Simulation summary

Task: estimate the r²SCAN result for Al2LuScO6 [I-42m, tetragonal].
Answer: calculated smallest direct gap 3.461 eV

Q: What does HSE06@PBE give for Sn2KRbO3 [R-3m, rhombohedral] (biaxial ε_∥ = +1%, (0001) plane)?
A: The calculated smallest direct gap is 1.673 eV.

Q: What does PBEsol give for antiperovskite Li3OCl (biaxial ε_∥ = +2.25%, (111) plane)?
A: The calculated smallest direct gap is 4.667 eV.

Q: What does WC give for Li2TeO3 [Cc, monoclinic]?
A: The calculated smallest direct gap is 3.073 eV.

Task: estimate the HSE06 result for AlN [F-43m, cubic] (constrained to the GaN lattice).
Answer: calculated smallest direct gap 4.746 eV
In experiments on AlN (F-43m), the smallest direct gap is 5.93 eV (film, spectroscopic ellipsometry).

Task: estimate the PBE0 result for LiCl [P63mc].
Answer: calculated smallest direct gap 8.030 eV
Experimentally, LiCl (Fm-3m) has a band gap of 9.33 eV.

Task: estimate the HSE06@PBE result for BaSr3HF7 [Amm2, orthorhombic].
Answer: calculated smallest direct gap 6.033 eV

Q: What does PBEsol give for AlIn2P3 [I-4m2, tetragonal]?
A: The calculated smallest direct gap is 1.264 eV.